[r²SCAN] MnCo5Ga4 in P4/mmm, no. 123 (remark: doubtful: the cell isn't fully relaxed): density of states within about 0.2 eV of the Fermi level = 0.355 states/eV per atom, spin polarisation near the Fermi level = 12.45 %, shear modulus (Hill average) = 91.29 GPa, Young's modulus (Hill average) = 234.1 GPa, elastic constant C11 = 238.2 GPa, elastic constant C12 = 148.4 GPa
[r²SCAN] ZnSe in R3m, no. 160, +1% biaxial strain in the (0001) plane: volume = 23.1 Å³/atom; vs experimental value: unstrained ZnSe (F-43m): volume = 22.55 Å³/atom (diffraction)
[GGA-PBEsol] In2Ga5P7 in R3m, no. 160, +3% uniaxial strain along [0001]: calculated smallest direct gap = 0.645 eV
[r²SCAN] MnAu3 in I4/mmm, no. 139 (remark: not the ground state): transverse speed of sound in a polycrystal = 1.345 km/s, elastic Debye temperature = 176.3 K
[HSE] Y2GaAlN4 in C2/m, +0.5% uniaxial strain along [010]: calculated smallest direct gap = 2.777 eV, energy relative to the unstrained cell = 0.108 meV/atom, uniaxial stress, positive in tension = 0.649 GPa
[HSE] CoTiCl6 in R-3, on the lattice of MnTiCl6: onset of strong absorption (10 per μm) = 3.214 eV, reflectance at 589 nm = 14.86 %, refractive index at 589 nm = 2.255, extinction coefficient at 589 nm = 0.000, refractive index at 193 nm = 1.601, extinction coefficient at 193 nm = 0.546
[TASK] ScGe2SbTe5 in P3m1: calculated band gap = 0.40 eV
[r²SCAN] Hf2RhZn3 in P4mm, no. 99: energy of formation = -0.35 eV/atom
[WC] MgSn2PbTe4 in P2/m: volume = 31.0 Å³/atom
[MACE-MPA-0 (machine-learned potential)] hexagonal LiO in P63/mmc, -0.75% uniaxial strain along [1-100]: volume = 8.6 Å³/atom; vs experimental value: unstrained LiO (P63/mmc): volume = 8.37 Å³/atom (diffraction)
[r²SCAN] In3PtAu2 in P4/mmm, no. 123: density of states within about 0.2 eV of the Fermi level = 0.336 states/eV per atom, elastic constant C11 = 122.0 GPa, elastic constant C12 = 87.56 GPa, elastic constant C13 = 101.5 GPa, elastic constant C33 = 162.4 GPa, elastic constant C44 = 20.81 GPa
[SevenNet-0 (machine-learned potential)] LaGdO3 in P2/c: lowest optical phonon at the zone centre (negative if imaginary) = 49.67 cm⁻¹
[PET-OMat-S (machine-learned potential)] Ta5Hf4Ni in P4/mmm, no. 123: elastic constant C44 = 49.50 GPa, Poisson's ratio (Hill average) = 0.426, longitudinal speed of sound in a polycrystal = 3.389 km/s, transverse speed of sound in a polycrystal = 1.213 km/s, elastic Debye temperature = 153.3 K
[r²SCAN] WCo5 in P-62m, no. 189: net moment = 0.93 μB/atom
[WC] In5Br4I in C2/m, +2.4% shear strain between [001] and [010] (remark: doubtful): mean electron mass = 0.23 m_e
[r²SCAN] MnTa3B4 in Pmm2, no. 25, on the lattice of TiTa3B4: density of states within about 0.2 eV of the Fermi level = 0.266 states/eV per atom, spin polarisation near the Fermi level = 30.98 %, largest spin moment on one atom = 2.924 μB
[TM] D03-ordered Fe3Al: net moment = 1.50 μB/atom; vs experimental value: saturation moment per atom = 1.3 μB
[mBEEF] CuZrF6 in R-3, no. 148: net moment = 0.12 μB/atom
[rev-vdW-DF2] TaW6Co in P4/mmm, on the lattice of TaW6Mo: net moment = 0.21 μB/atom
[GGA-PBEsol] Sr4Ti3O10 in I4/mmm, at 3 GPa: volume = 12.3 Å³/atom
[r²SCAN] CoPt3Ni4 in Imm2, no. 44, -1% biaxial strain in the (100) plane: density of states within about 0.2 eV of the Fermi level = 0.894 states/eV per atom, spin polarisation near the Fermi level = -71.72 %, largest spin moment on one atom = 2.191 μB, energy relative to the unstrained cell = 2.442 meV/atom, mean in-plane stress, positive in tension = -3.220 GPa
[r²SCAN] VPd3 in P63/mmc, no. 194: elastic constant C13 = 119.3 GPa, elastic constant C33 = 325.4 GPa, elastic constant C44 = 44.16 GPa, largest spin moment on one atom = 1.414 μB, Poisson's ratio (Hill average) = 0.342, longitudinal speed of sound in a polycrystal = 4.935 km/s; vs experimental value: VPd3 (I4/mmm): longitudinal speed of sound = 5.14 km/s (by ultrasonic measurement, on a polycrystal)
[GGA-PBEsol] URuGa5 in P4/mmm: lattice constant a = 4.289 Å, lattice constant c = 6.673 Å, density = 9.304 g/cm³, mean distance to the nearest neighbour = 2.641 Å, shortest distance from U to its first shell of neighbours = 2.937 Å, longest distance from U to its first shell of neighbours = 3.336 Å; vs experimental value: c = 6.8 Å (HoGa5Co type)
[r²SCAN+D3(BJ)] C14H8N2 in P21, no. 4, at 1.5 GPa (remark: doubtful: two programs disagree under rVV10): lattice constant b = 11.26 Å, change in volume = -8.562 %; vs experimental value: C14H8N2 (P21): a = 3.78, b = 11.368, c = 12.089 Å (single crystal, 173 K, single-crystal diffraction, on the paper's own axes)
[PBE+U] Tl14Mn2O9 in P3, no. 143: energy of formation = -0.92 eV/atom
[AM05] TiMnAs in P-62m, no. 189, spins up-up-down: net moment = 0.07 μB/atom
[PBEsol+D3(BJ)] Cu3AsSe4 in P-43m, no. 215: density of states within about 0.2 eV of the Fermi level = 0.466 states/eV per atom
[rev-vdW-DF2] Pb5SnS5Te in P3m1, no. 156, -1.5% biaxial strain in the (0001) plane: volume = 27.7 Å³/atom
[GGA-PBEsol] InVO4 in I41/a, no. 88, +1.5% shear strain between [100] and [001] (remark: doubtful): hole mass (harmonic mean over directions) = 1.857 m_e
[SOGGA] TaAs2 in C2/m, no. 12, +1.5% uniaxial strain along [010]: volume = 17.6 Å³/atom
[r²SCAN+rVV10] NbMo3Se2Te6 in P3m1, no. 156: calculated band gap = 0.00 eV
[DD-PBE0] YIrH6 in R-3m, no. 166: calculated smallest direct gap = 3.610 eV